The (010) face of Al3P2As (Imm2) (d_slab = 17.6 Å) was studied in HSE06@PBE, where its theoretical bandgap energy equals 1.64 eV.

Within PBE, the (110) surface of MnCo2Ni (Pmm2) (8.2 Å film) is found to have a theoretical bandgap energy of 0.00 eV.

Within HSE06@PBE, PbI2 (P63mc) is found to have a theoretical bandgap energy of 2.80 eV. Experimentally, PbI2 (P63mc) has a band gap of 2.56 eV (4-layer polytype, 4.2 K).

Within PBEsol, the (110) surface of chalcopyrite CuGaSe2 (I-42d) (5.9 Å film) is found to have a theoretical bandgap energy of 0.56 eV. In experiments on bulk CuGaSe2 (chalcopyrite, I-42d), the band gap is 1.7 eV.